Simulation summary

compound  space group  system  theory  remark  result  experimental value
Cd2Zn2STe2Se  Pm  -  PBEsol  -  transverse speed of sound in a polycrystal 1.874 km/s; elastic Debye temperature 208.4 K  -
α-VIr  Cmmm  uniaxial strain ∥ [100]: -1%  HSEsol  -  lowest optical phonon at the zone centre (negative if imaginary) 133.2 cm⁻¹  -
GePtS2Se2  Imm2  -  r2SCAN  -  energy of formation -0.39 eV per atom  -
CaMg2Sb2  P-3m1  -  r2SCAN  -  volume 28.5 Å³ per atom  volume 28.51 Å³/atom (diffraction)
Sc3Ru2Cu  P4/mmm  -  HSE12  -  calculated band gap 0.00 eV  -
Y3PdZn2  P-3m1  -  PBEsol  -  resistivity times mean free path, ρλ (in the basal plane) 16.62 10⁻¹⁶ Ω m²; resistivity times mean free path, ρλ (along c) 20.21 10⁻¹⁶ Ω m²; Poisson's ratio (Hill average) 0.298; longitudinal speed of sound in a polycrystal 4.405 km/s; transverse speed of sound in a polycrystal 2.364 km/s; elastic Debye temperature 283.0 K  -
Li2H6SO3  Amm2  -  r2SCAN  -  mean electron mass 0.45 electron masses  -
NaSr2AcTe2Se2  P2/m  uniaxial strain ∥ [010]: +3%  r2SCAN  -  lattice constant a 7.913 Å; lattice constant b 4.691 Å; lattice constant c 7.956 Å; density 5.062 g/cm³; mean distance to the nearest neighbour 3.201 Å; shortest distance from Se to its first shell of neighbours 3.188 Å  -
Mo3Ru2Ni  P-6m2  -  PBEsol  -  elastic constant C33 498.1 GPa; elastic constant C44 114.0 GPa; Poisson's ratio (Hill average) 0.327; longitudinal speed of sound in a polycrystal 6.269 km/s; transverse speed of sound in a polycrystal 3.179 km/s; elastic Debye temperature 441.4 K  -
CuInSiGeO6  R3  -  HSE06  -  energy of formation -1.58 eV per atom  -
LiKPdH2  I4mm  -  r2SCAN  -  density of states within about 0.2 eV of the Fermi level 0.045 states/eV per atom  -
PSe2S3F  P1  -  GW (G₀W₀@r2SCAN)  -  calculated smallest direct gap 2.448 eV  -
CsInI2  C2/c  -  r2SCAN  -  density 4.007 g/cm³; mean distance to the nearest neighbour 3.366 Å; lattice constant a 10.94 Å; lattice constant b 10.43 Å; lattice constant c 8.751 Å; β of the conventional cell 123.6 °  -
ScAgGa  P-6m2  +0.75% uniaxial strain along [1-100]  PET-MAD-S 1.6 (machine-learned potential)  -  energy relative to the unstrained cell 0.487 meV/atom; uniaxial stress, positive in tension 1.100 GPa  -
IrAgCu2  P2/m  -  revTPSS  -  density of states within about 0.2 eV of the Fermi level 0.717 states/eV per atom; mean Fermi velocity 3.818 10⁵ m/s  -
CsLaS2O8  P-3m1  -  LDA  doubtful  hole mass (harmonic mean over directions) 2.247 m_e  -
VFeF6  R-3  -  r2SCAN  without LO-TO splitting  top optical phonon 551 cm⁻¹  -
TiBiS2  P-6m2  shear strain of +3.6% between the [11-20] and [0001] directions  PBEsol  without LO-TO splitting  top optical phonon 411 cm⁻¹  -
Sn2Cd2Se3Te  Pm  -  PBEsol  without LO-TO splitting  top optical phonon 161 cm⁻¹  -
Cu2SnS3  Cc  -0.5% uniaxial strain along [001]  PBEsol  without LO-TO splitting  top optical phonon 347 cm⁻¹  -
Ca2AuCu  Fm-3m  -  PBEsol  -  resistivity at 300 K 12.4 μΩ cm  -
CdHgS2  I-42d  biaxially strained by +1% in the (100) plane  PBEsol+D3(BJ)  doubtful: the gap is so narrow that the bands may be crossed or inverted  calculated smallest direct gap 0.116 eV  -
Fe2AlGa3O8  R-3m  -  PBEsol  not the ground state  lowest optical phonon at the zone centre (negative if imaginary) 125.4 cm⁻¹  -
SrZn2P2  P-3m1  6 GPa  vdW-DF-C09  -  volume 18.8 Å³ per atom  -